Computed values

Compound & Space group & System & experiment & Theory & Result \\
\hline
B3 MgO & - & - & MgO (Fm-3m): bulk modulus = 163 GPa (300 K, adiabatic) & DFT-PBEsol & K$_{0}$ 120 GPa \\
Cu1 Li1 Pd6 Pt4 & I4/mmm & - & - & MACE-MPA-0 (machine-learned potential) & lowest q = 0 optical phonon frequency ν$_{opt}$ (minus sign if imaginary) 57.68 cm⁻¹ \\
orthorhombic LaLuO$_{3}$ & - & +1% [100] uniaxial strain & - & DFT (r2SCAN) & cell parameter a 6.069 Å; b-axis length 8.347 Å; unit cell dimension c 5.799 Å; density 8.182 g/cm^3; mean nearest-neighbor separation 2.240 Å; minimum first-shell coordination distance d$_{min}$ of O 2.203 Å \\
rock-salt ZrN & Fm$\bar{3}$m & +1.6% (110) biaxial strain & unstrained ZrN (Fm-3m): volume = 11.99 Å³/atom (diffraction) & OFR2 & V/N 12.2 Å³ per atom \\